DFT results

Compound	Space group	Case	Method	Remark	Result	experiment
Cu2TiF6	P-31m	-	DD-PBE0	-	calculated smallest valence-to-conduction band gap at the same k-point 1.655 eV	-
Ta2O5	C2/m	-	TPSSh	-	calculated smallest valence-to-conduction band gap at the same k-point 4.389 eV; median of the energy distribution of optical transitions 8.699 eV	Ta2O5 (Amm2): band gap = 4.0 eV (powder, diffuse reflectance)
Ba2GaO3Br	P4/nmm	under an applied pressure of 6 GPa	DFT (PBEsol)	-	calculated smallest valence-to-conduction band gap at the same k-point 2.326 eV	-
InGa5B2P8	R3m	ε_[0001] = +0.8%, uniaxial	HSE06 hybrid DFT	-	calculated smallest valence-to-conduction band gap at the same k-point 0.821 eV	-
NaBiSTe	R3m	-	ωB97X	-	calculated smallest valence-to-conduction band gap at the same k-point 6.501 eV	-
BeCd4Se5	I-4	-	DD-r2SCANH	-	calculated smallest valence-to-conduction band gap at the same k-point 2.165 eV	-
Y4Sc3GaO12	P-1	-	r2SCAN meta-GGA	-	calculated smallest valence-to-conduction band gap at the same k-point 5.179 eV	-
Mg2AsBiO6	R3	-	mBJ	-	calculated smallest valence-to-conduction band gap at the same k-point 3.752 eV	-
Ag2SiS3	P21/c	+3% biaxial strain in (001), no Poisson relaxation	DFT (PBEsol)	-	calculated smallest valence-to-conduction band gap at the same k-point 1.441 eV	-
tetragonal hafnia	-	ε_[110] = -0.8%, uniaxial	HSE12	-	calculated smallest valence-to-conduction band gap at the same k-point 6.908 eV	unstrained HfO2 (phase not stated): smallest direct gap = 5.9 eV
ytterbium oxychloride	R-3m	ε_[11-20] = -3%, uniaxial	rev-vdW-DF2	4f levels left out	calculated smallest valence-to-conduction band gap at the same k-point 4.862 eV	-
ZnTe	P6422	-	PBE0	-	calculated smallest valence-to-conduction band gap at the same k-point 1.925 eV	ZnTe (F-43m): band gap = 2.26 eV (298 K)